Simulation summary

Compound; Space group; Case; Theory; Remark; Atomic volume [Å3/atom]; lab value
tetragonal Mn2Al; #139; -; DFT-PBEsol; -; 11.2; -
Ti3Te; Pm-3n; -; DFT-PBEsol; -; 16.9; -
tetragonal HfTaO4; #129; -; DFT-PBEsol; -; 10.3; -
rhombohedral CdIn2SiO6; #146; R3 ordered phase, 65% dissimilar pairs; DFT-PBEsol; -; 11.1; -
tetragonal tungsten trioxide (WO3); #113; -; PET-OMAD-S (machine-learned potential); -; 13.9; WO3 (P21/c): volume 13.22 Å³/atom (diffraction)
hexagonal chromium(II) sulfide (CrS); #194; -; LAK; not the ground state; 17.4; volume 14.81 Å³/atom (diffraction)
Zr4O2SbS; P-6m2; -; vdW-DF; -; 17.2; -
Ga2Al3P5; Cm; -; DFT (r2SCAN); -; 20.4; -
L11 PtCu; R-3m; -; OFR2; -; 13.5; -
Zr5Te4; I4/m; -3% biaxial strain in the (001) plane; DFT-PBEsol; -; 23.3; unstrained Zr5Te4 (I4/m): volume 24.74 Å³/atom (293 K, diffraction)
monoclinic tetracyanoethylene (C6N4); #14; (010) in-plane biaxial strain of +0.8%; rev-vdW-DF2; -; 15.2; -
Ac2SH4; R-3m; -; DFT-PBEsol; -; 15.9; -
trigonal TaW3SSe7; #156; -0.5% uniaxial deformation along [11-20]; r2SCAN+D3(BJ); -; 20.5; -
tetragonal TaV2Ge2; #127; -; LAK; -; 15.3; -
triclinic C10H5ClF2P2OS; #2; -; rVV10; -; 13.3; -
orthorhombic LiCu2TaSeS3; #46; -; DFT-PBEsol; -; 22.7; -
Ba2PdNiSb2; P-6m2; +1.2% biaxial strain in the (0001) plane; HISS; doubtful; 29.6; -
monoclinic AgCdInSe3; #9; -; DFT (r2SCAN); -; 28.4; -
cubic CsRbNaYCl6; #216; -; PET-OMAD-S (machine-learned potential); -; 29.9; -
CsReCl6; R-3m; at 3 GPa; DFT (r2SCAN); -; 26.8; -
monoclinic NbW2S5Te; #8; (010) in-plane biaxial strain of -1%; GFN1-xTB (tight binding); -; 17.0; -
monoclinic Nb3VAs4Te4; #5; pressure: 4 GPa; SevenNet-l3i5 (machine-learned potential); -; 20.1; -
hexagonal SrLa2Ag3Au3; #189; -; DFT (r2SCAN); -; 24.9; -
orthorhombic vanadium monoselenide (VSe); #63; -; DFT (r2SCAN); -; 18.5; VSe (P63/mmc): volume 16.59 Å³/atom (diffraction)
triclinic C7H10NO5P; #2; -; rVV10; -; 9.1; volume 9.23 Å³/atom (100 K, diffraction)
Zr4InGaC2; R-3m; -; PET-MAD-S 1.6 (machine-learned potential); -; 17.7; -
rhombohedral Mg2FeCu3; #166; -; DFT-PBEsol; not the ground state; 14.0; -
tetragonal LaNiRhSn2; #129; (001) in-plane biaxial strain of -3%; DFT-PBEsol; -; 19.8; -
orthorhombic Ga2AlAs3; #36; Cmc21 ordered phase, 44% dissimilar pairs; DFT (r2SCAN); -; 22.8; -
Sr2Cu3O5; Immm; -2.25% biaxial strain in the (001) plane; DFT (r2SCAN); -; 12.1; -
orthorhombic Rb3TlNa2Li2Te4; #42; -; DFT (r2SCAN); -; 34.2; -
monoclinic La2Sc4Sb2S; #8; -; r2SCAN+D3(BJ); -; 25.8; -